{"formula": "B2NP", "sg": "P-6m2", "xc": "LDA", "remark": "without LO-TO splitting", "highest zone-center phonon [cm⁻¹]": 1366}
{"formula": "beta-Si3N4", "sg": "P63/m", "xc": "PBE", "remark": "without LO-TO splitting", "highest zone-center phonon [cm⁻¹]": 1027, "measured": "highest zone-centre phonon = 1045 cm⁻¹ (beta, ceramic, 300 K, micro-Raman)"}
{"formula": "ZrMo2Cr", "sg": "P2/m", "xc": "PBE", "remark": "without LO-TO splitting", "highest zone-center phonon [cm⁻¹]": 253}
{"formula": "Ge2SSe", "case": "2D form, uniaxial strain εxx = +2%, x ∥ shortest lattice vector", "xc": "PBEsol", "remark": "without LO-TO splitting", "highest zone-center phonon [cm⁻¹]": 315}
{"formula": "NbTaC2", "sg": "R-3m", "xc": "PET-OMAD-S (machine-learned potential)", "remark": "without LO-TO splitting", "highest zone-center phonon [cm⁻¹]": 680}
{"formula": "Sr3ScNbO7", "sg": "I4mm", "xc": "SevenNet-l3i5 (machine-learned potential)", "remark": "without LO-TO splitting", "highest zone-center phonon [cm⁻¹]": 726}
{"formula": "Cd2PI", "sg": "P3m1", "case": "uniaxial strain ∥ [11-20]: +1%", "xc": "PBEsol", "remark": "without LO-TO splitting", "highest zone-center phonon [cm⁻¹]": 299}
{"formula": "NaRuO2", "sg": "R-3m", "case": "-4.5% uniaxial strain along [0001], other dimensions held", "xc": "PBE", "remark": "without LO-TO splitting", "highest zone-center phonon [cm⁻¹]": 473}
{"formula": "alpha-Ti", "sg": "P63/mmc", "case": "+3.6% shear strain between [0001] and [1-100]", "xc": "PBEsol", "remark": "doubtful: differences from other cells or methods may come from unequal k-meshes, smearings or other settings; without LO-TO splitting", "highest zone-center phonon [cm⁻¹]": 195}
{"formula": "Zn2SSe", "sg": "P-4m2", "case": "(001) plane strained biaxially by +3%", "xc": "PBE", "remark": "without LO-TO splitting", "highest zone-center phonon [cm⁻¹]": 256}
{"formula": "orthorhombic Ca2Si", "sg": "Pnma", "case": "+3.6% shear strain between [100] and [010]", "xc": "PET-OMAD-S (machine-learned potential)", "remark": "without LO-TO splitting", "highest zone-center phonon [cm⁻¹]": 266}
{"formula": "cubic perovskite CsCdF3", "case": "under +1.2% shear between [001] and [110]", "xc": "PBE", "remark": "without LO-TO splitting", "highest zone-center phonon [cm⁻¹]": 336}
{"formula": "V2GeO", "sg": "Cmmm", "xc": "PBE", "remark": "without LO-TO splitting", "highest zone-center phonon [cm⁻¹]": 564}
{"formula": "NaYAsBr", "sg": "R3m", "case": "(0001) plane strained biaxially by -1%", "xc": "PET-OMAD-S (machine-learned potential)", "remark": "without LO-TO splitting", "highest zone-center phonon [cm⁻¹]": 214}
{"formula": "Sn3Ge3N8", "sg": "R3", "xc": "PET-OMat-S (machine-learned potential)", "remark": "without LO-TO splitting", "highest zone-center phonon [cm⁻¹]": 780}
{"formula": "KNaSi7", "sg": "P3m1", "xc": "PET-OMat-S (machine-learned potential)", "remark": "without LO-TO splitting", "highest zone-center phonon [cm⁻¹]": 351}
{"formula": "InS", "case": "sheet, -1.5% biaxial strain in its plane", "xc": "PET-OMat-S (machine-learned potential)", "remark": "without LO-TO splitting", "highest zone-center phonon [cm⁻¹]": 284}
{"formula": "CuPt-type InGaAs2", "case": "(0001) plane strained biaxially by +2.4%", "xc": "PBEsol", "remark": "without LO-TO splitting", "highest zone-center phonon [cm⁻¹]": 247}
{"formula": "fluorite-type SnO2", "sg": "Fm-3m", "xc": "PBEsol", "remark": "without LO-TO splitting", "highest zone-center phonon [cm⁻¹]": 517, "measured": "SnO2 (rutile, P42/mnm): highest zone-centre phonon = 779.2 cm⁻¹ (powder, Raman)"}
{"formula": "GeSi7", "sg": "P-43m", "case": "-1.5% biaxial strain in the (001) plane", "xc": "PBE", "remark": "without LO-TO splitting", "highest zone-center phonon [cm⁻¹]": 507}
{"formula": "Lu2O3", "sg": "P-3m1", "case": "using the La2O3 cell parameters", "xc": "PBE", "remark": "without LO-TO splitting", "highest zone-center phonon [cm⁻¹]": 412, "measured": "unstrained Lu2O3 (Ia-3): highest zone-centre phonon = 612 cm⁻¹ (Raman)"}
{"formula": "trigonal BaSi2", "case": "(0001) plane strained biaxially by -4.5%", "xc": "PET-MAD-S 1.6 (machine-learned potential)", "remark": "without LO-TO splitting", "highest zone-center phonon [cm⁻¹]": 488, "measured": "BaSi2 (orthorhombic, Pnma): highest zone-centre phonon = 486 cm⁻¹ (film, Raman microscopy)"}
{"formula": "KScTi2O6", "sg": "Fm-3m", "xc": "MACE-MPA-0 (machine-learned potential)", "remark": "without LO-TO splitting", "highest zone-center phonon [cm⁻¹]": 886}
{"formula": "NbSiC2", "sg": "R3m", "xc": "PET-OMAD-S (machine-learned potential)", "remark": "without LO-TO splitting", "highest zone-center phonon [cm⁻¹]": 719}
{"formula": "1T-TiSe2", "sg": "P-3m1", "case": "(0001) plane strained biaxially by +2%", "xc": "rev-vdW-DF2", "remark": "without LO-TO splitting", "highest zone-center phonon [cm⁻¹]": 284}
{"formula": "TlAlP2", "sg": "R3m", "xc": "PBE+D4", "remark": "without LO-TO splitting", "highest zone-center phonon [cm⁻¹]": 419}
{"formula": "KCaZrBiO6", "sg": "F-43m", "xc": "AM05", "remark": "without LO-TO splitting", "highest zone-center phonon [cm⁻¹]": 800}
{"formula": "ErRh3C", "sg": "Pm-3m", "xc": "PBEsol", "remark": "without LO-TO splitting", "highest zone-center phonon [cm⁻¹]": 384}
{"formula": "BiSbCl3I3", "sg": "P3", "xc": "PBE+D3(BJ)", "remark": "without LO-TO splitting", "highest zone-center phonon [cm⁻¹]": 205}
{"formula": "Pb4Cd4S7Se", "sg": "Cm", "xc": "PET-MAD-S 1.6 (machine-learned potential)", "remark": "without LO-TO splitting", "highest zone-center phonon [cm⁻¹]": 291}
{"formula": "NaMgAs", "sg": "P4/nmm", "case": "uniaxial strain ∥ [100]: -1%", "xc": "PBEsol", "remark": "without LO-TO splitting", "highest zone-center phonon [cm⁻¹]": 313}
{"formula": "Li2SrGa2", "sg": "I4/mmm", "case": "(001) plane strained biaxially by +3%", "xc": "PBEsol", "remark": "without LO-TO splitting", "highest zone-center phonon [cm⁻¹]": 331}